We ran the RPA on a reaction (on r2SCAN's orbitals) on CrB-type MoB and found that its energy released on reaction with solid S (RPA) is 1.07 eV per S atom.
We ran r2SCAN on VFeCoGa (F-43m, no. 216) and found that its bulk elastic modulus is 183 GPa.
When Cu4MnSe4 (R-3m, no. 166) is calculated with r2SCAN, the modulus of elasticity in shear is 10 GPa and the E-modulus is 27 GPa.
We ran r2SCAN+rVV10 on In2Te (P-3m1, no. 164) and found that its mean atomic volume is 30.2 Å^3/atom.
We ran r2SCAN on Tc2Co3Al (Cmmm, no. 65) and found that its ρ is 8.77 g cm⁻³, its energy above the lowest-energy combination of other phases is 130 meV atom⁻¹, its cohesive energy is 5.13 eV atom⁻¹ and its electronic DOS g(EF) is 0.40 per eV per atom.
When ordered In0.5Al0.5Bi (I-42d, no. 122) is calculated with the RPA on a second structure type (on r2SCAN's orbitals), the random phase approximation (RPA) energy difference, α-NaFeO2-type minus given structure is 118 meV atom⁻¹ and the magnitude of the RPA total-energy difference relative to the α-NaFeO2-type phase is 118 meV atom⁻¹.
When As2I4 (P-1, no. 2) is calculated with HSE06, the calculated band-gap energy is 2.05 eV.
We ran r2SCAN on LaMnSi2 (Cmcm, no. 63) and found that its bulk elastic modulus is 85 GPa.
We ran r2SCAN on KAuO2 (Pmmm, no. 47) and found that its modulus of elasticity in shear is 25 GPa and its E-modulus is 66 GPa.
When chalcopyrite ZnSiAs2(101) is calculated with r2SCAN+rVV10, the surface energy per unit area is 0.99 J/m2.
We ran r2SCAN+rVV10 on the (10-1) surface of TeBr (C2/m) and found that its surface energy per unit area is 0.19 J/m2.
We ran r2SCAN on BaLa2Co (P-3m1, no. 164) (remark: not an altermagnet) and found that its current spin polarization along the optimal direction is 0.00 %, its largest altermagnetic splitting between spin-up and spin-down bands is 0.00 eV and its average AM spin splitting is 0.000 eV.
We ran r2SCAN on Na3Sr3GaAs4 (P63mc, no. 186) and found that its mean atomic volume is 27.4 Å^3/atom. As measured, it has a volume of 27.33 Å³/atom (diffraction).
When NiB2O4 (C2/c) is calculated with r2SCAN, the magnetization M is 0.00 μB per atom.
When V2WO8 (Cm, no. 8) is calculated with r2SCAN+U, the E_form is -2.24 eV atom⁻¹.
When BaMnC (P4/nmm, no. 129) is calculated with r2SCAN+rVV10, the ρ is 5.54 g cm⁻³, the energy above the lowest-energy combination of other phases is 55 meV atom⁻¹, the cohesive energy is 4.50 eV atom⁻¹ and the electronic DOS g(EF) is 0.30 per eV per atom.
We ran HSE06 on Mn2FeTaO6 (R3) and found that its magnetization M is 0.00 μB per atom.
When LaSb5O9 (Cm, no. 8) is calculated with HSE06, the calculated band-gap energy is 3.09 eV.
We ran r2SCAN+U on the (010) surface of BaMnF4 (Cmc21) and found that its ionisation energy is 5.53 eV.
When Li3AgCl4 (Pmn21, no. 31) is calculated with HSE06, the calculated minimum direct band gap is 5.20 eV and the calculated energy gap including spin-orbit interaction is 5.16 eV.
When LaCd3As3 (Ama2) is calculated with HSE06, the calculated minimum direct band gap is 1.10 eV.
We ran r2SCAN on Cu3Mo2O9 (P-1, no. 2) and found that its ρ is 4.65 g cm⁻³, its energy above the lowest-energy combination of other phases is 2 meV atom⁻¹ and its cohesive energy is 4.99 eV atom⁻¹.
When cubic TiO is calculated with r2SCAN, the E_form is -2.51 eV atom⁻¹. Experiment gives it a formation enthalpy of -519 kJ/mol (cubic, 298 K).
When CaNi2Ge2(105) (I4/mmm, no. 139) (without spin polarization) is calculated with PBEsol, the surface energy per unit area is 1.23 J/m2.